According to r²SCAN, Al5InP6 [C222] (lattice parameters set to InAl5As6 values) has a calculated smallest direct gap of 2.129 eV.
At the HISS+SOC level, Sn2ZnPb3S6 [C2/m] shows a calculated smallest direct gap of 0.760 eV.
At the HSE06+D3(BJ) level, ordered WS1.5Te0.5 [P3m1] (uniaxially strained by +1% along [11-20]) shows a calculated smallest direct gap of 1.303 eV.
According to SG4, NbCsRb2O4 [I-42m] has a calculated smallest direct gap of 3.571 eV.
According to HLE17, PdBaH6 [R-3m] has a calculated smallest direct gap of 3.044 eV.
According to r2SCAN+SOC, AgAlSe2 (silver aluminum selenide) [P-4m2] (+1.5% (001) biaxial strain, out-of-plane dimension fixed) has a calculated smallest direct gap of 1.131 eV. When unstrained AgAlSe2 (I-42d) is measured, the band gap is 2.55 eV.
According to HISS, InGa2PAs2 [Cm] has a calculated smallest direct gap of 1.547 eV.
At the HSE06 level, AlGa3P2As2 [R3m] shows a calculated smallest direct gap of 2.033 eV.